Calculated properties

AlInO3 (space group R3c, rhombohedral) | PBE | bulk modulus B_0: 168 GPa
Ga6PAs5 (space group P3m1) | r²SCAN | E_f: -0.5 eV atom⁻¹
GaIn5P6 (space group P3m1, trigonal), +1.5% uniaxial strain along [0001] | PBEsol | mean lateral strain ε_lat: -0.340 %
Cd3Hg3Mg2S8 (space group P222, orthorhombic) | vdW-DF-cx | theoretical band gap: 1.0 eV
theta-CuGa2, -2.25% biaxial strain in the (001) plane | r²SCAN | frequency of the lowest Γ-point optical mode (negative values denote imaginary frequencies): 76.73 cm^-1
In6AlAs4Sb3 (space group Imm2), -0.5% biaxial strain in the (001) plane | LDA | a: 4.348 Å | unit cell dimension b: 4.362 Å | cell parameter along the c axis: 43.10 Å | calculated density: 5.611 g/cm3 | average nearest-neighbor distance: 2.641 Å | smallest first-neighbour distance of indium: 2.626 Å
ClIn2P (space group P-6m2, hexagonal) | HSE06@PBE | theoretical band gap: 1.2 eV
Br2Cl3F3 (space group Cm, monoclinic) | LDA (remark: doubtful: it relaxed to a cell whose proportions differ from the given one's by over 8%) | E_f: -0.7 eV atom⁻¹
NbSi4TaTi2 (space group Pmmm, orthorhombic), -1.6% biaxial strain in the (010) plane | rSCAN (remark: doubtful: the k-mesh, or the interpolation on it, may be too coarse) | density of states N(E) averaged over approximately E_F ± 0.2 eV: 0.456 states/eV per atom
S2Sc2Se (space group I-4m2, tetragonal) | r²SCAN (remark: doubtful: it includes the strain energy of another functional's geometry) | E_f: -1.9 eV atom⁻¹
O8Si3Zr (space group R3m, rhombohedral) | vdW-DF-C09 | theoretical band gap: 4.6 eV
NbS2, sheet | PBE | work function: 6.1 eV
LuO8ScTa2 (space group P2, monoclinic), -1.5% uniaxial strain along [001] | PBE | average electron effective mass: 1.82 mₑ
Ca2Mn2O5 (space group Pbam, orthorhombic) | r²SCAN (remark: not the ground state) | mean atomic volume: 12 A^3/atom
Hf2O8PbSi (space group I-4m2, tetragonal) | PBEsol | theoretical direct band gap: 1.955 eV
ZrMoN2 (space group P-3m1), +2% uniaxial strain along [0001] | SCAN | density of states N(E) averaged over approximately E_F ± 0.2 eV: 0.267 states/eV per atom
CdS6Zn5 (space group P3m1, trigonal) | PBEsol | mean atomic volume: 20 A^3/atom
ordered AlAs0.5Sb0.5 (space group R3m, rhombohedral), +4.5% shear strain between [1-100] and [0001] | PET-OMat-S+D3(BJ) (machine-learned potential) (remark: without LO-TO splitting) | top zone-centre optical mode: 364 cm^-1
wurtzite cadmium sulfide (space group P63mc, hexagonal) | B3LYP | theoretical band gap: 2.4 eV; vs experimental value: band gap = 2.4 eV (295 K)
B1 silver chloride, +3% uniaxial strain along [001] | LDA | E_strained − E_unstrained: 2.631 meV atom⁻¹ | uniaxial normal stress (compression negative): 1.561 GPa
CdZn3O4 (space group Cm), -2% biaxial strain in the (100) plane | PBE+D3 | average electron effective mass: 0.08 mₑ
Cu2GaO4Sc (space group P-3m1, trigonal) | r²SCAN | theoretical band gap: 1.4 eV
Na2LiS3 (space group Amm2), -1% biaxial strain in the (001) plane | PBE | m_h* (harmonic average over directions): 0.907 mₑ
GaSbSe3 (space group Pnma, orthorhombic) | LDA | E_f: -0.3 eV atom⁻¹
α-cadmium sulfate, +2% biaxial strain in the (100) plane | PBE | a: 6.491 Å | unit cell dimension b: 4.955 Å | cell parameter along the c axis: 4.985 Å | calculated density: 4.319 g/cm3 | average nearest-neighbor distance: 1.621 Å | smallest first-neighbour distance of sulfur: 1.475 Å; vs experimental value: CdSO4 (Pmn21): a = 6.558, b = 4.698, c = 4.719 Å (diffraction, on the paper's own axes); unstrained CdSO4 (orthorhombic, Pmn21): density = 4.69 g/cm³ (298 K)
tetragonal hafnium oxide | PBE (remark: doubtful: it includes the strain energy of another functional's geometry) | E_f: -3.6 eV atom⁻¹; vs experimental value: HfO2 (P21/c): formation enthalpy = -1117 kJ/mol (298 K)
ordered Ge0.5Si0.5O2 (space group Cmmm, orthorhombic), +1% biaxial strain in the (001) plane | PBEsol | static relative permittivity: 13
In2GaP2Sb (space group Imm2), on the lattice of In2GaAs2Sb | PET-OMat-S (machine-learned potential) | frequency of the lowest Γ-point optical mode (negative values denote imaginary frequencies): 63.12 cm^-1
zirconium nitride (space group P63/mmc, hexagonal), started as P63/mmc | PBE | density of states N(E) averaged over approximately E_F ± 0.2 eV: 0.264 states/eV per atom
H2HgGeO4 (space group Pmc21), on the lattice of H2HgSiO4 | SCAN (remark: doubtful: a control may not isolate what it is meant to, or may not be quite as described) | m_h* (harmonic average over directions): 1.728 mₑ
La2O6PbTi (space group R-3, rhombohedral) | PBE | theoretical band gap: 2.2 eV
AlAsInSb (space group P3m1, trigonal), -3% uniaxial strain along [11-20] | r²SCAN | density of states N(E) averaged over approximately E_F ± 0.2 eV: 0.017 states/eV per atom